Sc4IrAu (space group P4/mmm) | WC (remark: doubtful: a missing or small moment may come from starting with too little spin, or none) | largest atomic spin magnetic moment 0.000 Bohr magnetons
CaSeO4 (space group Pmn21) | PET-OMat-S (machine-learned potential) | lowest Γ-point phonon frequency excluding acoustic modes (imaginary reported as negative) 82.11 cm-1 | lattice thermal conductivity at 300 K, averaged over x, y and z 1.787 W/mK | average κL at 300 K (isotopically pure) 1.792 W/mK
TiAgZnIn (space group P4mm) | LAK | formation energy per atom -0.07 eV per atom
alpha-gallium(III) oxide (space group R-3c), -3.6% biaxial strain in (10-10), no Poisson relaxation | r2SCAN (remark: without LO-TO splitting) | top zone-centre optical mode 786 cm-1; vs experimental value: Ga2O3 (corundum, R-3c): highest zone-centre phonon = 686.7 cm⁻¹ (film, Raman scattering)
Ga2Al3PBi4 (space group R3m), in the unit cell of Ga2Al3PSb4 | r2SCAN | lowest Γ-point phonon frequency excluding acoustic modes (imaginary reported as negative) 23.69 cm-1
GeO2 (space group Pa-3) | SCAN+rVV10 | formation energy per atom -1.71 eV per atom; vs experimental value: GeO2 (phase not stated): formation enthalpy = -580 kJ/mol (298 K)
Y6Zn2AlIn3 (space group I4mm) | PET-OMat-S (machine-learned potential) | bulk modulus B 59 GPa
Y4Te3S4 (space group C2/m) | LDA | CBM effective mass 0.35 m0
Ga5NAs4 (space group I-4) | HISS | lowest Γ-point phonon frequency excluding acoustic modes (imaginary reported as negative) 105.1 cm-1
Pd4ZnGaP (space group P4/mmm) | r²SCAN-L | calculated energy band gap 0.00 eV
ReSn4 (space group I4/mmm) | HSE06 | formation energy per atom 0.23 eV per atom
ScGa3Se4Te2 (space group C2) | PBEsol | average volume per atom 24.7 Å³/atom